DFT results

Calculations on orthorhombic H4Mg4NiSi [Pmm2] with DFT-r2SCAN yield an atomic volume of 13 Å³ per atom.

With r2SCAN+U, we obtain for triclinic CsF3Fe [P-1] an atomic volume of 17 Å³ per atom. As measured, CsF3Fe (P63/mmc) has a volume of 16.31 Å³/atom (diffraction).

Calculations on tetragonal AsMn2TeTl [P4/mmm] with r2SCAN+rVV10 yield an atomic volume of 25 Å³ per atom.

Calculations on orthorhombic calcium imide (CaNH) [Pnma] with DFT-r2SCAN yield an atomic volume of 11 Å³ per atom.

With DFT-r2SCAN, we obtain for Mn3MoO6 [R3] an atomic volume of 11 Å³ per atom.

Calculations on tetragonal Au3LaSb2 [P4/nmm] with DFT-r2SCAN yield an atomic volume of 24 Å³ per atom.

With DFT-r2SCAN, we obtain for triclinic Co3H4O10Pt2 [P-1] an atomic volume of 9 Å³ per atom.

With r2SCAN+D4, we obtain for triclinic Br5Rh2Te [P-1] an atomic volume of 26 Å³ per atom.

With optB88-vdW, we obtain for monoclinic I6Li2Tc [C2/m] an atomic volume of 33 Å³ per atom.

Calculations on cubic H3LiYb [Pm-3m] with DFT-PBE yield an atomic volume of 9 Å³ per atom.

With DFT-r2SCAN, we obtain for rhombohedral MnSe2V [R3m] an atomic volume of 21 Å³ per atom.

With r2SCAN+U, we obtain for tetragonal Cs3FeO4 [P-42m] an atomic volume of 46 Å³ per atom.